Calculated properties

DFT-HSE06 predicts that chalcopyrite MnGeP2 (structure from r2SCAN relaxation) has a calculated min. direct gap of 2.34 eV.
r²SCAN+D3 predicts that orthorhombic MoBr3 [Pmmn, No. 59] (remark: in its own antiferromagnetic order) has a total magnetic moment per atom of 0.00 μB/atom.
As measured, Ni (Fm-3m) has a saturation moment per atom of 0.606 μB (at absolute zero). r²SCAN+D3 predicts that Ni has a total magnetic moment per atom of 0.74 μB/atom.
Measurements on Cr2GeC (P63/mmc) find a bulk modulus of 169 GPa (anvil cell compression). revPBE gives Cr2GeC MAX phase a B0 of 170 GPa.
HSEsol predicts that hexagonal ZrCl3 [P6_3/mcm, No. 193] has a spin moment per Zr atom of 0.24 μ_B.
Measurements on BiCu3S3 (P212121) find a volume of 19.26 Å³/atom (diffraction). r²SCAN+D4 gives wittichenite BiCu3S3 an atomic volume of 18.7 Å^3/atom.
HSEsol gives GdFe3(BO3)4 [R32] an E_form of -2.44 eV per atom.
When In6S7 (P21/m) is measured, the band gap is 0.75 eV (intrinsic dark conductivity). rVV10 gives In6S7 [P21/m] a calculated min. direct gap of 0.19 eV.
As measured, LuVO4 (I41/amd) has an optical gap of 3.76 eV (at an unstated temperature, by optical absorption, on a single crystal). mBJ gives zircon LuVO4 (structure from r2SCAN relaxation) a calculated bandgap energy of 3.80 eV.
Experiment gives CePt (Cmcm) a formation enthalpy of -1.076 eV/atom (298 K, high temperature calorimetry). RPBE gives orthorhombic CePt [Cmcm, No. 63] an E_form of -1.10 eV per atom.
r²SCAN, harmonic gives SrBi2Nb2O9 [Cmc21] (remark: without LO-TO splitting) a highest Γ-point phonon frequency of 885 cm-1.
Experiment gives VMoO5 (P4/n) a volume of 13.30 Å³/atom (diffraction). DFT-r2SCAN predicts that tetragonal VMoO5 [P4/n, No. 85] has an atomic volume of 13.4 Å^3/atom.